Calculated properties

## SrCu$_2$GeSe$_4$ (space group Ama2)
DFT-r2SCAN results
mean electron mass: 0.57 m_e

## Sc$_2$Rh$_4$PbBi (space group P4/mmm)
DFT-PBEsol results
logarithmic mean energy of the phonons that couple: 12.4 meV
product of λ and the phonons' mean square energy: 69 meV²

## ZnHfF$_6$ (space group R-3)
DFT-r2SCAN results
electronic permittivity: 2.20
lowest optical vibration at Γ: 91 cm⁻¹
highest vibration at Γ, with the longitudinal shift: 651 cm⁻¹

## LiAuSe (space group Cmme)
r2SCAN+rVV10 results
static permittivity: 9.8

## Ca2Nb2O7 (space group Cc)
DFT-HSE06 results
remark: without LO-TO splitting
top optical phonon: 903 cm-1

## YOI (space group P4/nmm)
DFT-r2SCAN results
density: 5.20 g/cm³
energy above competing phases: -107 meV/atom
cohesive energy: 5.75 eV/atom

## Mg3P2 (space group P-3m1)
DFT-r2SCAN results
hole mass in the heaviest direction: 1.63 mₑ
holes' distance to the next band at their edge: 0.52 eV
electrons' least distance to the next band, among the states near their edge: 3.02 eV
holes' least distance to the next band, among the states near their edge: 0.42 eV
distance from the electrons' edge to the other spin's: 0.00 eV
distance from the holes' edge to the other spin's: 0.00 eV

## Zr$_3$Mo$_2$Al$_3$B (space group P6$_3$/mcm)
PBEsol, Reuss's bound at 300 K results
Reuss bulk modulus at 300 K by PBEsol: 149 GPa

## LaSBr (space group P2$_1$/c)
r2SCAN+D4 results
density: 4.68 g/cm³
energy above competing phases: -9 meV/atom
measured: LaSBr (CeSI type, orthorhombic, Pbca): density = 4.72 g/cm³ (X-ray density)

## LiBaAuSb2 (space group P4/nmm, #129)
DFT-PBE results
volume: 26.6 Å³/atom

## Bi2ZnTiO6 (space group I4mm)
DFT-r2SCAN results
mean electron mass: 0.36 m_e

## CuSe2Cl (space group P21/c)
r2SCAN+rVV10 results
density: 4.58 g/cm³
energy above competing phases: -24 meV/atom
cohesive energy: 3.09 eV/atom

## BeAlF$_5$ (space group C2/c)
r2SCAN+rVV10 results
density: 2.99 g/cm³
cohesive energy: 5.46 eV/atom

## α-ZnCl$_2$
r2SCAN, of the electrons alone, at long wavelengths results
birefringence: 0.032
refractive index: 1.730
measured: refractive index = 1.713 (α, at 589 nm, higher of two principal indices)

## rhombohedral LaAlO3 (space group R-3c)
r2SCAN+rVV10 results
volume: 10.8 Å³/atom
measured: volume = 11.05 Å³/atom (diffraction)

## Sr$_2$CuO$_2$Cl$_2$ (space group I4/mmm)
rev-vdW-DF2 results
density: 4.62 g/cm³
energy above competing phases: -20 meV/atom
states at Fermi level: 0.12 per eV per atom